1. SiSI₂ (#12), -1.5% uniaxial strain parallel to [010]: rVV10 lattice constant a 15.01 Å, lattice constant b 3.587 Å, lattice constant c 11.11 Å, density 4.019 g/cm³, mean distance to the nearest neighbour 2.436 Å, shortest distance from S to its first shell of neighbours 2.072 Å
2. BiSbTe₃, sheet: PBEsol electron effective mass 0.09 m_e
3. Zr₂TiO₆ (#164): r2SCAN (remark: doubtful: it includes the strain energy of another functional's geometry) formation energy -3.5 eV/atom
4. hafnium germanate (#88), -0.5% uniaxial strain parallel to [100]: PET-OMat-S (machine-learned potential) volume 11 Å³/atom [experiment: unstrained HfGeO4 (I41/a): volume = 10.34 Å³/atom (diffraction)]
5. HfTi3O8 (Cm): PBE hole mass (harmonic mean over directions) 1.376 m_e
6. D022 niobium trialuminide: PBE lattice constant a 3.850 Å, lattice constant c 8.631 Å, density 4.513 g/cm³, mean distance to the nearest neighbour 2.722 Å [experiment: a = 3.845, c = 8.601 Å (D0_22); NbAl3 (DO22, I4/mmm): density = 4.5 g/cm³ (approximate)]
7. SrLuCuS₃ (#63), biaxially strained by +3% in the (001) plane: PBE volume 22 Å³/atom [experiment: unstrained SrLuCuS3 (Cmcm): volume = 21.15 Å³/atom (298 K, diffraction)]
8. bismuth oxide bromide (#62): r2SCAN electron effective mass 0.59 m_e
9. rock-salt TaC (Fm-3m): r2SCAN volume 11 Å³/atom [experiment: volume = 11.04 Å³/atom (diffraction)]
10. Mn2SeTe (P-4m2): PBEsol (remark: not the ground state) volume 27 Å³/atom
11. L12 Ag₃Au, constrained to the Ag₃In lattice: PET-OMAD-S (machine-learned potential) bulk modulus 88 GPa
12. Hf₃N₂O₃ (#63), +2.25% strain along the [001] axis, no transverse cell relaxation: MACE-MPA-0 (machine-learned potential) energy relative to the unstrained cell 6.065 meV/atom, uniaxial stress, positive in tension 5.978 GPa
13. In5P4As (Imm2): PBE longest distance from P to its first shell of neighbours 2.590 Å
14. BaCaTi2O6 (Cm), on the lattice of BaSrTi2O6: PBEsol computed band gap 2.2 eV
15. PtSe2, sheet: revPBE ionization potential 5.7 eV
16. Zr₂CSe MAX phase (#194): r2SCAN density of states within about 0.2 eV of the Fermi level 0.194 states/eV per atom
17. moschelite (mercurous iodide), +1.5% uniaxial strain parallel to [100]: BLYP+D3(BJ) volume 31 Å³/atom [experiment: unstrained HgI (I4/mmm): volume = 34.92 Å³/atom (150 K, diffraction)]
18. Hf3TiVN5 (Imm2), -1% uniaxial strain along [010]: PBE (remark: doubtful) lattice constant a 3.137 Å, lattice constant b 4.380 Å, lattice constant c 15.64 Å, density 10.88 g/cm³, mean distance to the nearest neighbour 2.188 Å, shortest distance from Hf to its first shell of neighbours 2.184 Å
19. Ga₄N₃As (#156), +3% uniaxial strain parallel to [11̄00]: r²SCAN+D4 density of states within about 0.2 eV of the Fermi level 0.083 states/eV per atom
20. ordered ZnS₀.₆₂₅Se₀.₃₇₅ (#156), biaxially strained by -2% in the (0001) plane: r2SCAN lattice constant a 3.802 Å, lattice constant c 25.74 Å, density 4.743 g/cm³, mean distance to the nearest neighbour 2.343 Å, shortest distance from Zn to its first shell of neighbours 2.316 Å, longest distance from Zn to its first shell of neighbours 2.448 Å
21. BaMg₂Bi₂ (#164), biaxially strained by +1.5% in the (0001) plane: PBE energy relative to the unstrained cell 2.975 meV/atom, mean in-plane stress, positive in tension 0.951 GPa
22. Ti₃Ga (#123): PBE density of states within about 0.2 eV of the Fermi level 1.500 states/eV per atom, mean Fermi velocity 2.314 10⁵ m/s
23. ε-titanium hydride (#139), biaxially strained by -0.8% in the (001) plane: vdW-DF2 volume 8 Å³/atom [experiment: unstrained TiH2 (I4/mmm): volume = 7.25 Å³/atom (diffraction)]
24. TiMo2SnS8 (C2/m), +1.5% uniaxial strain along [100]: GFN1-xTB (tight binding) (remark: doubtful: it relaxed to a cell whose proportions differ from the given one's by over 8%) computed band gap 0.0 eV